Simulation summary

rhombohedral In4AlP4Sb (R3m, #160), -1% uniaxial deformation along [0001] by HSE06 => calculated direct gap E_g,dir 0.194 eV
Fe3N (P6322), spins up-up-down-down by WC => highest spin magnetic moment among all atomic sites 1.724 μB, total energy with respect to the ferromagnetically initialised state 82.55 meV per Fe atom; vs expt.: Fe3N (P6322): ordered moment 2 μB (powder, for Fe, SQUID magnetometry)
Ti3NbRu3Co (P4mm) by LDA (remark: doubtful; without LO-TO splitting) => maximum zone-center phonon frequency (no LO-TO splitting) 363 1/cm
monoclinic ZrPtSSe3 (Pm, #6) by LDA => V/N 20.5 Å3/atom
Hf2S3Se (Fmm2), at 12 GPa by rVV10 => electronic DOS in a window of about ±0.2 eV centered on the Fermi energy 0.474 states/eV per atom
KScS2 (C2), on the lattice of KAlS2 by mBEEF (remark: doubtful) => effective mass of electrons 2.22 m₀
hexagonal BaAu2Si (P63/mmc, #194), at the lattice parameters of BaNi2Si by MACE-MPA-0 (machine-learned potential) => single-crystal elastic constant C44 58.54 GPa, VRH Poisson's ratio 0.385, speed of sound (longitudinal, polycrystalline) 4.405 km s⁻¹, polycrystalline transverse sound velocity 1.903 km s⁻¹, elastic Debye temperature θ_D 235.3 K
rhombohedral CsIO3 (R3m, #160), (0001) biaxial strain, ε = -1.6% by mBJ => effective mass of electrons 0.61 m₀